compound; symmetry; system; functional; remark; result; expt.
VSe; -; (11-20) film, about 7 Å thick; DFT (r2SCAN); not the ground state; magnetic moment 1.36 μB/atom; -
ordered Sn0.5Ge0.5O2; P2_1/c; (010) face, film thickness 4.9 Å; HSE06@PBE; -; ionization potential 8.84 eV; -
CdBiO2Br; P2_1/m; -; PBE+D3(BJ); -; bulk modulus 45 GPa; -
eta-AuSn4; Ccce; (001) face, film thickness 13.3 Å; DFT-LDA; doubtful: it includes the strain energy of another functional's geometry; surface energy 0.69 J/m2; -
CdCN2 (cadmium carbodiimide); C2/m; -; DFT (PBEsol); -; volume 13.1 Å³/atom; CdCN2 (R-3m): volume = 13.10 Å³/atom (diffraction)
ordered Mg0.5Zn0.5O; P4/mmm; (110) face, film thickness 8.5 Å; DFT (PBEsol); -; surface energy 0.87 J/m2; -
InBSb2; P3m1; (11-20) face, film thickness 6.1 Å; DFT (PBEsol); doubtful; density of states within about 0.2 eV of the Fermi level 0.163 states/eV per atom; -
In4NP3; R3m; (11-20) surface, 8.1 Å film; DFT (r2SCAN); -; ionization potential 5.50 eV; -
NiPd3Pt2Si3; Amm2; -; DFT (PBE); -; "density 11.14 g/cm³; mean distance to the nearest neighbour 2.418 Å; lattice constant a 3.613 Å; lattice constant b 11.14 Å; lattice constant c 6.310 Å; mean distance from Pd to its 4 nearest neighbours 2.579 Å"; -
FeB-type TiSi; Pnma; (100) surface, 6.5 Å film; DFT-LDA; doubtful: it includes the strain energy of another functional's geometry; surface energy 2.58 J/m2; -
ordered Sn0.25Si0.25Ge0.5; P-4m2; C atom occupying a Ge lattice site, 1 of 16 replaced; AM05; doubtful: it includes the strain energy of another functional's geometry; substitution energy 1.86 eV; -
ordered Mg0.2Cd0.2Hg0.6S; Imm2; (100) face, film thickness 6.2 Å; DFT (PBEsol); -; electron affinity 4.52 eV; -
paradamite (HZn2AsO5); -; -; MACE-MPA-0 (machine-learned potential); -; volume 12.3 Å³/atom; volume = 11.64 Å³/atom (diffraction)
ordered GeS0.5Se0.5; Cm; (010) face, film thickness 5.8 Å; DFT-LDA; -; ionization potential 5.12 eV; GeS0.5Se0.5 (alloy, Pnma): ionisation energy = 5.6 eV (XPS)
chalcopyrite silver indium disulfide; I-42d; Hg atom occupying an Ag lattice site, 1 of 8 replaced; revTPSS; doubtful: it includes the strain energy of another functional's geometry; substitution energy 0.64 eV; -
Na4LiF5; R-3m; -; DFT (PBEsol); -; "lattice constant a 3.196 Å; lattice constant c 39.41 Å"; -
RuCoSi2; P4/mmm; -; WC; -; "density of states within about 0.2 eV of the Fermi level 0.435 states/eV per atom; mean Fermi velocity 4.107 10⁵ m/s"; -
CsH2AsO4 (caesium dihydrogen arsenate); P2_1/m; -; DFT (r2SCAN); -; electron effective mass 0.51 m_e; -
ordered InP0.75As0.25; Amm2; neutral As vacancy, relative to the pure elements, supercell of 32 atoms; PET-MAD-S 1.6 (machine-learned potential); -; formation energy 2.54 eV; -
Mn2Sb (dimanganese antimonide); P4/nmm; (100) face, film thickness 3.9 Å; DFT-LDA; not the ground state; "density of states within about 0.2 eV of the Fermi level 0.966 states/eV per atom; spin polarisation near the Fermi level -41.14 %; largest spin moment on one atom 3.439 μB"; -
Ga3As2Sb; Cm; neutral Sb on the Ga site (next to 2 As and 2 Sb), relative to the pure elements, supercell of 30 atoms; SevenNet-l3i5+D3(BJ) (machine-learned potential); -; formation energy 1.37 eV; -
Pt3Hg; Pm-3m; (111) face, film thickness 6.9 Å; DFT (r2SCAN); -; "mean distance to the nearest neighbour 2.792 Å; distance between the film's outermost nuclei 5.378 Å; shortest distance between two atoms 2.770 Å"; -
CsSbF6 (caesium hexafluoroantimonate); R-3; (11-20) face, film thickness 3.8 Å; HSE06@PBE; -; ionization potential 11.15 eV; -
ordered Hf0.5Zr0.5O2; I-4m2; neutral native O interstitial, 30-site supercell; DFT (r2SCAN); -; largest shift of a host atom 0.721 Å; -